half-Heusler PtMnSb
functional: r2SCAN meta-GGA
D(E) averaged from about 0.4 eV below to about 0.4 eV above E_F: 0.314 states/eV per atom
spin polarisation in the vicinity of the Fermi level: 42.66 %
largest atomic spin magnetic moment: 4.128 μ_B
observed: ordered moment = 4.02 μB (for Mn, XMCD sum rules)

SnSSe [Pm, monoclinic]
functional: PET-OMat-S+D3(BJ) (machine-learned potential)
V/N: 24.3 Å³/atom